Calculated properties

Ca2SnSe4 (Cmmm) by SevenNet-l3i5 (machine-learned potential) -> minimum optical phonon frequency ω_min at the Γ point (imaginary modes negative) 53.80 cm⁻¹
HgZn5S5Se (P3m1), -2.4% uniaxial strain along [0001] by HSE06 -> unit-cell parameter a 3.942 Å, lattice parameter c 18.91 Å, theoretical density 5.005 g/cm³, mean nearest-neighbour (NN) spacing 2.360 Å, distance from selenium to the closest atom in its first coordination shell 2.429 Å, longest center-to-vertex distance in the Se coordination polyhedron 2.445 Å
GeClF3 (Cmc2_1), at 3 GPa by optB88-vdW -> effective mass of electrons 0.59 m_e
zavaritskite (BiOF) (P4/nmm) by PBEsol+U -> cell volume per atom 15.1 Å³ per atom; vs expt.: volume 14.66 Å³/atom (diffraction)
Mn5ZnGa4 (P4/mmm) by SevenNet-0 (machine-learned potential) -> second-order elastic constant C44 61.80 GPa, Voigt-Reuss-Hill Poisson ratio ν_VRH 0.328, longitudinal sound speed in the polycrystalline material 4.467 km s⁻¹, transverse wave speed cT in a polycrystalline solid 2.259 km s⁻¹, θD from the mean sound velocity 317.3 K
Cu2GeS3 (Cm), Cm atomic arrangement by r2SCAN -> theoretical density 4.426 g/cm³, mean nearest-neighbour (NN) spacing 2.240 Å, unit-cell parameter a 6.534 Å, unit-cell edge length b 11.23 Å, lattice parameter c 6.433 Å, lattice angle β of the conventional cell 109.8 degrees; vs expt.: Cu2GeS3 (tetragonal): density 4.45 g/cm³
La4Au3Ag (Pmm2) by r2SCAN -> calculated bandgap energy 0.00 eV
Ti2ZrS2Se4 (P3m1) by r2SCAN+D3(BJ) (remark: doubtful) -> lattice parameter c 19.35 Å
MgTiAg4 (Cmmm), -1.5% strain applied along the [100] axis by EAM (force field) (remark: doubtful: it relaxed to a cell whose proportions differ from the given one's by over 8%) -> cell volume per atom 18.3 Å³ per atom
Ni4AgSe8 (F-43m) by LDA -> calculated bandgap energy 0.00 eV
Pt2Li (Fd-3m) by r2SCAN -> formation energy -0.46 eV atom⁻¹
BaSrY2O5 (P-1), under biaxial strain of -0.75% in the (001) plane by HSE06 -> calculated bandgap energy 4.56 eV
CoNiSi (Pnma) by r2SCAN -> density of states within about 0.4 eV of the Fermi energy 0.769 states/eV per atom
YScSi (I4/mmm) by PBEsol (remark: doubtful: the average over energy may be far from the value at the Fermi level itself, and can even change the other way) -> density of states within about 0.2 eV of the Fermi energy 1.306 states/eV per atom
V2Hf2C3 (R3m) by r2SCAN -> cell volume per atom 11.9 Å³ per atom
BiSbSeTe2 (R3m) by PET-OMat-S+D3(BJ) (machine-learned potential) -> second-order elastic constant C44 23.63 GPa, Voigt-Reuss-Hill Poisson ratio ν_VRH 0.293
MnFeGe (Pmmn) by MACE-MPA-0 (machine-learned potential) (remark: without LO-TO splitting) -> highest-frequency Γ mode without LO–TO splitting 272 cm⁻¹
ordered Sc0.5Ga0.5N (P-3m1), cell parameters taken from InGaN2 by M05 -> calculated direct gap Eg,dir 2.727 eV, median energy of optical transitions 7.275 eV
TiTa3C3Si (R3m) by MACE-MPA-0 (machine-learned potential) -> formation energy -0.62 eV atom⁻¹
hcp Sn by HSE06 -> calculated bandgap energy 0.00 eV; vs expt.: Sn (α (gray tin)): band gap 0.0 eV
NiGeO3 (R-3) by PBEsol+DMFT -> largest local d moment surviving at long times in the paramagnet 1.886 μB, maximum instantaneous local moment of a d shell 1.917 μB
NbRu2In (Fm-3m) by PET-OMat-S (machine-learned potential) -> cell volume per atom 16.3 Å³ per atom
In3AlP3As (P3m1), -0.75% biaxial strain in the (0001) plane by r2SCAN -> cell volume per atom 24.7 Å³ per atom
Al4CO4 (Cmc2_1), -1% strain applied along the [100] axis by PBEsol -> strong-absorption onset (α = 10 μm⁻¹) 5.080 eV, R(589 nm) 9.866 %, refractive index at a wavelength of 589 nm 1.916, k (589 nm) 0.000, refractive index at a wavelength of 193 nm 2.370, k (193 nm) 0.801; vs expt.: unstrained Al4CO4 (orthorhombic): refractive index 2.01 (at 589 nm, greatest principal value)
Fe6IrPtAl8 (I4/mmm) by PBEsol (remark: doubtful) -> magnetocrystalline anisotropy energy (positive for an easy axis) -0.070 meV atom⁻¹, MAE per unit volume (positive for easy-axis anisotropy) -0.935 MJ/m³
Be4FeGe (F-43m), cell parameters taken from Be4FeSi by HSE06 -> calculated direct gap Eg,dir 0.302 eV
WIn2OF5 (I4mm), at 3 GPa by optPBE-vdW -> density of states within about 0.2 eV of the Fermi energy 0.610 states/eV per atom
Pb2CaNBi (P4/mmm) by HSE06 -> calculated bandgap energy 0.00 eV
TlNO2 (P3_121), under biaxial strain of -1.2% in the (0001) plane by MACE-MPA-0 (machine-learned potential) -> cell volume per atom 17.8 Å³ per atom
MnNi6Zn (P-6m2), -3.6% strain applied along the [1-100] axis by r2SCAN -> average transverse strain 1.217 %
Mg2AgCl5 (Cmcm) by r2SCAN -> cell volume per atom 22.8 Å³ per atom
LaMnSiN (P4/nmm), ↑↓↑↓ spin stacking of (110) planes by r2SCAN -> cell volume per atom 16.1 Å³ per atom